First-principles data

According to r2SCAN+U, Li2FeScO4 (Imma) has a cell volume per atom of 9.7 Å³/atom. According to r2SCAN, GdFe2GeC (Cmcm) has a cell volume per atom of 14.4 Å³/atom. At the r2SCAN+rVV10 level, HgPd2Cs2 (R-3m, rhombohedral) shows a cell volume per atom of 41.0 Å³/atom. According to r2SCAN, MnCo5Ge2 (I4/mmm) has a cell volume per atom of 11.7 Å³/atom. At the r2SCAN level, NiCo7Si16 (Fm-3m, cubic) shows a cell volume per atom of 12.5 Å³/atom. At the r2SCAN+rVV10 level, La4AsTe3 (Cmmm) shows a cell volume per atom of 32.7 Å³/atom. At the HSE06 level, Be8Si8SbAs3P12 (C2) shows a cell volume per atom of 17.4 Å³/atom. According to HSE06, CaVSiO5 (P21/c) has a cell volume per atom of 11.3 Å³/atom. At the r2SCAN level, TaRuPd2 (P4/mmm) shows a cell volume per atom of 14.9 Å³/atom. At the r2SCAN level, SnCu2TeSe2 (Imm2, orthorhombic) shows a cell volume per atom of 25.0 Å³/atom. According to r2SCAN, InGd3O6 (R-3, rhombohedral) has a cell volume per atom of 15.1 Å³/atom. According to r2SCAN, Sr5Zn6As8 (C2/m) has a cell volume per atom of 23.6 Å³/atom. According to r2SCAN+rVV10, Hf4Ba5S13 (I4/mmm, tetragonal) has a cell volume per atom of 25.4 Å³/atom. At the r2SCAN level, Al24Hf16C32Cl (P3m1, trigonal) (nonmagnetic calculation) shows a cell volume per atom of 12.4 Å³/atom. According to r2SCAN+rVV10, SnZrTe4 (Cmc21, orthorhombic) has a cell volume per atom of 32.0 Å³/atom. At the r2SCAN level, Ga8Ir4Sc3 (Fm-3m, cubic) shows a cell volume per atom of 15.7 Å³/atom. According to r2SCAN, magnesium molybdate (MgMoO4) (P-1, triclinic) has a cell volume per atom of 10.9 Å³/atom. When MgMoO4 (C2/m) is measured, the volume is 13.23 Å³/atom (293 K, diffraction). At the r2SCAN+rVV10 level, ZnCa2Ba2 (I4/mmm, tetragonal) shows a cell volume per atom of 42.9 Å³/atom. At the r2SCAN+rVV10 level, La5Ge2C2 (Pnma, orthorhombic) shows a cell volume per atom of 25.4 Å³/atom. Experiment gives La5Ge2C2 (Pbam) a volume of 27.27 Å³/atom (diffraction). According to r2SCANh, Ruddlesden-Popper barium orthostannate (I4/mmm, tetragonal) has a cell volume per atom of 16.3 Å³/atom. Experiment gives it a volume of 16.17 Å³/atom (diffraction). According to HSEsol, AuNaTe (P63/mmc, hexagonal) has a cell volume per atom of 25.9 Å³/atom. In the lab, it shows a volume of 25.54 Å³/atom (diffraction). According to r2SCAN, Hf4ThC5 (R-3m, rhombohedral) has a cell volume per atom of 13.7 Å³/atom. At the r2SCAN level, yttrium hexacyanocobaltate (YCo(CN)6) (P63/mmc, hexagonal) shows a cell volume per atom of 22.1 Å³/atom. According to r2SCANh, Mg8Cd4Zn4SeS15 (Cm) has a cell volume per atom of 22.6 Å³/atom. At the r2SCAN+rVV10 level, Au2BaSiSe4 (I222, orthorhombic) shows a cell volume per atom of 27.0 Å³/atom. At the r2SCAN+D4 level, La2PI2 (P-3m1, trigonal) shows a cell volume per atom of 35.8 Å³/atom. At the r2SCAN+rVV10 level, Sn8FeCd7Cu16Te16S16 (Fmm2, orthorhombic) shows a cell volume per atom of 24.8 Å³/atom. According to r2SCANh, Er2Ti2O7 (Fd-3m) has a cell volume per atom of 11.4 Å³/atom. At the r2SCAN level, Pt2Hf3Mg (Fd-3m, cubic) shows a cell volume per atom of 19.1 Å³/atom. At the r2SCAN+rVV10 level, CdAg2GeTeS3 (Cm, monoclinic) shows a cell volume per atom of 24.4 Å³/atom. At the r2SCAN level, chalcopyrite copper indium diselenide shows a cell volume per atom of 24.5 Å³/atom. Experiment gives it a volume of 24.30 Å³/atom (293 K, diffraction). At the r2SCAN level, Co3Nb2Si (P63/mmc, hexagonal) shows a cell volume per atom of 12.6 Å³/atom.